DFT results

1. gallium(II) sulfide (space group P-6m2): r2SCAN+rVV10 and r2SCAN centre wavenumber of the strongest Raman band 189 cm-1, area fraction of the most intense Raman line in per cent 59, Raman efficiency of the strongest peak 1900 ×10⁻⁹ per cm per sr, Raman scattering efficiency dS/dΩ summed over all modes 3300 ×10⁻⁹ per cm per sr, average electronic dielectric constant 5.90 [measured: GaS (P63/mmc): electronic permittivity = 7.2 (in the basal plane, at 295 K, by far-infrared transmission, on a single crystal)]
2. pharmacolite (CaHAsO<sub>4</sub>·2H<sub>2</sub>O): r2SCAN+rVV10 and r2SCAN centre wavenumber of the strongest Raman band 3259 cm-1, area fraction of the most intense Raman line in per cent 11, Raman efficiency of the strongest peak 43 ×10⁻⁹ per cm per sr, Raman scattering efficiency dS/dΩ summed over all modes 400 ×10⁻⁹ per cm per sr, average electronic dielectric constant 2.61